DFT results

Q: What does DFT (r2SCAN) give for HfGe in Cmcm?
A: The lowest optical phonon at the zone centre (negative if imaginary) is 80.07 cm⁻¹.

Task: estimate the mBJ result for ordered Sc0.25Ga0.25Al0.5N in Pm.
Answer: mean electron effective mass 0.33 electron masses

Task: estimate the DFT (PBEsol) result for In2BNP2 in Cm.
Answer: density of states within about 0.2 eV of the Fermi level 0.064 states/eV per atom, shear modulus (Hill average) 52.02 GPa, Young's modulus (Hill average) 134.0 GPa, Poisson's ratio (Hill average) 0.288, longitudinal speed of sound in a polycrystal 5.783 km/s and transverse speed of sound in a polycrystal 3.158 km/s

Q: What does DFT (r2SCAN) give for CaLiP in P-6m2?
A: The volume is 19.9 Å³ per atom.

Q: What does DFT (LDA) give for Nb2PtSi2 in Immm?
A: The formation energy is -0.77 eV per atom.

Q: What does DFT (r2SCAN) give for AlGaB3N5 in R3m (at 10 gigapascals)?
A: The lowest optical phonon at the zone centre (negative if imaginary) is 127.7 cm⁻¹, the mean lattice thermal conductivity at 300 K is 67.58 W/(m K), the lattice thermal conductivity across the c axis at 300 K is 88.52 W/(m K) and the mean lattice thermal conductivity at 300 K with a single isotope of each element is 72.23 W/(m K).

Task: estimate the r2SCAN+D3(BJ) result for GaAlWO6 in P-31c.
Answer: calculated band gap 2.76 eV

Q: What does LDA (VWN) give for trigonal Se (ε = +3% along [0001], all other strain components zero)?
A: The calculated smallest direct gap is 0.653 eV.
When unstrained Se (P3221) is measured, the smallest direct gap is 1.95 eV (at an unstated temperature).

Q: What does rVV10 give for Cd4Cl3FAt4 in I-42m?
A: The volume is 29.5 Å³ per atom.

Q: What does DFT (PBEsol) give for GaIn2PAs2 in Imm2 (remark: without LO-TO splitting)?
A: The highest zone-center phonon frequency is 320 cm⁻¹.

Q: What does PET-OMAD-S (machine-learned potential) give for TiSe in P6_3/mmc (under uniaxial strain of +0.5% in the [0001] direction)?
A: The volume is 16.5 Å³ per atom.
Measurements on unstrained TiSe (P63/mmc) find a volume of 17.06 Å³/atom (diffraction).

Task: estimate the hybrid DFT (HSE06) result for AlGaNP in P-4m2.
Answer: elastic constant C44 93.44 GPa, Poisson's ratio (Hill average) 0.257, Vickers hardness (empirical estimate) 11.24 GPa, longitudinal speed of sound in a polycrystal 7.649 km/s, transverse speed of sound in a polycrystal 4.374 km/s and elastic Debye temperature 585.2 K

Q: What does PET-OMat-S (machine-learned potential) give for hawleyite (CdS) (+0.5% equibiaxial strain in (110))?
A: The volume is 26.3 Å³ per atom.
As measured, unstrained CdS (F-43m) has a volume of 24.81 Å³/atom (diffraction).

Q: What does DFT (r2SCAN) give for Al2ZrBa3O9 in P-3m1?
A: The calculated band gap is 0.00 eV.

Q: What does DFT (r2SCAN) give for Zr2S in P63/mmc?
A: The lowest optical phonon at the zone centre (negative if imaginary) is 85.36 cm⁻¹.

Task: estimate the DFT (LDA) result for FeSi-type RuSi in P213 (-3% biaxial strain in the (111) plane).
Answer: energy relative to the unstrained cell 37.28 meV/atom and mean in-plane stress, positive in tension -15.67 GPa